Computed values

| compound | symmetry | case | theory | remark | result | expt. |
|---|---|---|---|---|---|---|
| tetragonal Pb2CGe | P-4m2, No. 115 | - | r²SCAN | - | density of states within about 0.2 eV of the Fermi level 0.222 states/eV per atom | - |
| orthorhombic AgInAu | Ima2, No. 46 | - | GGA-PBEsol | - | calculated band gap 0.00 eV | - |
| monoclinic VMo2S4 | C2/m, No. 12 | - | HSE | not the ground state | volume 16.5 Å³ per atom | volume 16.03 Å³/atom (diffraction) |
| tetragonal BaMgO2 | P4/nmm, No. 129 | - | vdW-DF3-opt2 | doubtful | hole mass (harmonic mean over directions) 1.534 m_e | - |
| trigonal Mg3Cd5S5Te3 | P3m1, No. 156 | with the lattice vectors of Mg3Zn5S5Te3 | M06-2X | - | calculated band gap 2.79 eV | - |
| Y3Mg2Al | P4/mmm | - | SCAN | - | density of states within about 0.2 eV of the Fermi level 0.856 states/eV per atom | - |
| rhombohedral In2Al3As2Sb3 | R3m, No. 160 | - | r²SCAN | without LO-TO splitting | highest zone-center phonon 353 cm⁻¹ | - |
| Cd6Ga2N | Fm-3m | - | PET-OMAD-S (machine-learned potential) | - | formation energy 0.21 eV per atom | - |
| cubic InCuSn | F-43m, No. 216 | - | HSEsol | - | lowest optical phonon at the zone centre (negative if imaginary) 119.0 cm⁻¹ | - |
| tetragonal Y4Al2O | I4/mmm, No. 139 | - | r²SCAN | - | formation energy -1.15 eV per atom | - |
| orthorhombic AlIn2N3 | Imm2, No. 44 | - | MS0 | - | volume 13.7 Å³ per atom | - |
| cubic Ga4Sb3P | P-43m, No. 215 | - | r²SCAN | - | formation energy -0.25 eV per atom | - |
| tetragonal AgNi2AlO4 | I-42m, No. 121 | biaxial ε_∥ = -1.2%, (110) plane | HSE | - | volume 12.0 Å³ per atom | - |
| cubic ZnRh2In | Fm-3m, No. 225 | - | HSE | - | density of states within about 0.2 eV of the Fermi level 0.260 states/eV per atom | - |
| tetragonal ZrS | P4/nmm, No. 129 | biaxial ε_∥ = -0.8%, (110) plane | HSE | - | calculated band gap 0.00 eV | unstrained ZrS (NaCl type, Fm-3m): band gap 0 eV (a metal, no gap) |
| tetragonal RhCu5 | P4/mmm, No. 123 | - | GGA-PBEsol | - | volume 11.8 Å³ per atom | - |
| trigonal Ti2Mo3WC3 | P3m1, No. 156 | - | GGA-PBEsol | - | volume 12.3 Å³ per atom | - |
| trigonal Tl3ClBr2 | P-3m1, No. 164 | - | PBEsol+SOC | doubtful | electron effective mass 0.29 electron masses | - |
| rhombohedral NaIrF6 | R-3, No. 148 | - | r²SCAN | doubtful: the run may have ended in a false, metastable or unconverged electronic or spin state | density of states within about 0.2 eV of the Fermi level 0.681 states/eV per atom; spin polarisation near the Fermi level -100 % | - |
| tetragonal MgHgSe2 | P-4m2, No. 115 | biaxial ε_∥ = +2.4%, (001) plane | GGA-PBEsol | - | calculated band gap 0.57 eV | - |
| tetragonal ZrTiPt | P4/nmm, No. 129 | - | EAM (force field) | - | elastic constant C44 62.70 GPa; Poisson's ratio (Hill average) 0.403; longitudinal speed of sound in a polycrystal 4.192 km/s; transverse speed of sound in a polycrystal 1.693 km/s; elastic Debye temperature 214.5 K | - |
| tetragonal Pt4AuCu | P4/mmm, No. 123 | - | r²SCAN | - | resistivity from phonons at 300 K (in the basal plane) 12.42 μΩ cm; resistivity from phonons at 300 K (along c) 15.42 μΩ cm; electron-phonon coupling constant λ 0.435; electrons' mean free path at 300 K 6.821 nm | - |
| rhombohedral SrAg4P2 | R-3m, No. 166 | - | PET-MAD-S 1.6 (machine-learned potential) | - | volume 20.1 Å³ per atom | - |
| orthorhombic Zr2AuZn | Cmmm, No. 65 | - | GGA-PBEsol | - | lowest optical phonon at the zone centre (negative if imaginary) 73.83 cm⁻¹ | - |